DFT results

- K$_{3}$Na$_{5}$Cl$_{8}$ [R$\bar{3}$m]: r2SCAN+rVV10 shifted to the HSE06 gap refractive index at 589 nm (across c) 1.59, refractive index at 589 nm (along c) 1.60
- Li3NbO4 [C2/m]: r2SCAN shifted to the HSE06 gap onset of direct absorption at 1 per μm 4.09 eV, calculated onset above band gap 0.23 eV, onset of direct absorption at 10 per μm 5.46 eV, direct absorption at 589 nm 0.00 per μm, efficiency of an ideal solar cell 0.5 μm thick by direct absorption 0.0 %
- Y$_{2}$Ag$_{2}$Zn$_{15}$ [R$\bar{3}$m]: r2SCAN meta-GGA calculated band gap 0.0 eV
- Sc$_{6}$In$_{2}$O [Fm$\bar{3}$m]: r2SCAN meta-GGA electrons per atom (filled shells, O 2p) 5.0, band centre from the Fermi level (filled shells, O 2p) -6.62 eV
- HfPd$_{6}$Au$_{2}$ [C2/m]: r2SCAN meta-GGA absorption of a small sphere in water (400 to 700 nm) 16 μm²/μm³, absorption of a small sphere in water (700 to 1350 nm) 4.3 μm²/μm³
- CrMnNiGa [F$\bar{4}$3m]: r2SCAN meta-GGA volume 13 Å³/atom
- Rb$_{2}$PtC$_{2}$ [P$\bar{3}$m1]: r2SCAN meta-GGA field gradient Vzz (Rb) 6.28 ×10²¹ V/m², field gradient's asymmetry (Rb) 0.00, quadrupole coupling size (Rb) 20.3 MHz, highest NQR line (Rb) 10.1 MHz, field gradient Vzz (C) -4.59 ×10²¹ V/m², field gradient's asymmetry (C) 0.00
- C18H26 [P-1]: HSE06 hybrid DFT calculated band gap 3.8 eV
- Sr4GeN4 [C2/c]: HSE06 hybrid DFT calculated band gap 2.0 eV
- Y$_{2}$PdAu$_{8}$ [Immm]: r2SCAN meta-GGA formation energy -0.5 eV/atom
- Cs$_{3}$Pu$_{2}$O$_{7}$ [I4/mmm]: r2SCAN meta-GGA magnetic moment 0.0 μB/atom
- ScNi$_{4}$P$_{3}$ [P4/mmm]: r2SCAN meta-GGA permittivity at 633 nm (ε1) 2.4, permittivity at 633 nm (ε2) 13
- Sr$_{4}$Ag$_{3}$In [Pmm2]: r2SCAN meta-GGA field gradient Vzz (In) 9.02 ×10²¹ V/m², field gradient's asymmetry (In) 0.24, quadrupole coupling size (In) 168 MHz, highest NQR line (In) 27.9 MHz
- Hf4BiSbAs2 [P-6m2]: r2SCAN meta-GGA bulk modulus 117 GPa
- Na4CuTeO6 [C2/c, monoclinic]: HSE06 hybrid DFT sizes of the largest moments within atomic spheres (Cu) 0.71 μB
- Ti$_{3}$Nb$_{3}$Al$_{2}$ [Pmmm]: r2SCAN meta-GGA resistivity times mean free path along worst axis 28.0 ×10⁻¹⁶ Ω m², spin polarisation of current 2 %
- Ca2Si [P63/mmc]: HSE06 hybrid DFT calculated band gap 0.0 eV [experimental value: Ca2Si (Pnma): band gap = 0.9 eV (298 K, from conductivity slope or optical absorption edge, not stated which)]
- BaIrIn$_{5}$ [P4/mmm]: r2SCAN meta-GGA unscreened plasma energy of free electrons 4.62 eV, least unscreened plasma energy over polarisations 4.33 eV, lowest plasmon 11.52 eV, plasmonic quality −ε1/ε2 at 633 nm 0.47, sunlight absorbed by an opaque piece 37 %, daylight through a 10 nm film 26 %
- ScFe$_{4}$Sb$_{12}$ [Im$\bar{3}$]: r2SCAN meta-GGA formation energy 0.0 eV/atom
- Pt$_{7}$GaGe$_{2}$ [I4/mmm]: r2SCAN meta-GGA states at the Fermi level per eV per atom of its element (Pt 5d) 0.37, states at the Fermi level per eV per atom of its element (Ga 4s) 0.053, states at the Fermi level per eV per atom of its element (Ga 4p) 0.19, states at the Fermi level per eV per atom of its element (Ge 4s) 0.066, states at the Fermi level per eV per atom of its element (Ge 4p) 0.26
- ScMgPdIn [F-43m]: r2SCAN meta-GGA mean Bader charge (Sc) 1.49 e, mean Bader charge (Mg) 1.56 e, mean Bader charge (Pd) -1.77 e, mean Bader charge (In) -1.28 e
- KB$_{6}$ [Pm$\bar{3}$m]: r2SCAN meta-GGA electrons per atom (filled shells, K 3p) 6.0, band centre from the Fermi level (filled shells, K 3p) -12.37 eV, electrons per atom (filled shells, B 2p) 2.4, band centre from the Fermi level (filled shells, B 2p) -3.26 eV
- Ca$_{2}$MgPt$_{3}$Al$_{4}$ [P$\bar{4}$m2]: r2SCAN meta-GGA reflectance (450 nm) 57 %, reflectance (550 nm) 70 %, reflectance (633 nm) 75 %, reflectance (650 nm) 75 %
- KGeTaS$_{5}$ [P$\bar{1}$]: r2SCAN meta-GGA calculated band gap 1.2 eV
- Eu$_{2}$VSbO$_{7}$ [Ima2]: r2SCAN meta-GGA mean Bader basin volume (Eu) 15.5 Å³, mean Bader basin volume (V) 7.4 Å³, mean Bader basin volume (Sb) 9.0 Å³, mean Bader basin volume (O) 13.1 Å³
- C$_{18}$H$_{12}$AuS$_{12}$ [P$\bar{1}$]: r2SCAN+rVV10 volume 13 Å³/atom [experimental value: volume = 13.08 Å³/atom (300 K, diffraction)]
- Ca$_{4}$MgAu$_{5}$ [P4/mmm]: r2SCAN meta-GGA permittivity at 633 nm (ε1) -6.5, permittivity at 633 nm (ε2) 10
- Sc$_{4}$CuAu$_{2}$Zn [R$\bar{3}$m]: r2SCAN meta-GGA shear modulus 44.5 GPa, Young's modulus 117 GPa, Poisson ratio 0.31, density 7.85 g/cm³, hydrostatic bulk modulus 103 GPa, universal anisotropy index 0.64
- Ca$_{4}$PbPo$_{5}$ [I4/mmm]: r2SCAN+rVV10 electron density of states mass 0.64 m_e, effective density of conduction states at 300 K 1.3e+19 per cm³, distance to the next conduction band 0.55 eV, hole mass 0.20 m_e, hole density of states mass 0.80 m_e, effective density of valence states at 300 K 1.8e+19 per cm³
- Ti$_{3}$In [Pm$\bar{3}$m]: r2SCAN meta-GGA site moments (Ti) 1.25 μB, site moments (In) -0.07 μB
- PbPdH$_{2}$F$_{8}$ [C2/m]: r2SCAN+rVV10 energy above hull 76 meV/atom, cohesive energy 3.41 eV/atom, density 5.17 g/cm³, formation energy with spin-orbit coupling -1.772 eV/atom
- Zr$_{2}$(PO$_{4}$)$_{3}$ [R$\bar{3}$c]: r2SCAN meta-GGA magnetisation 0.044 T, spin polarisation at Fermi level -96 %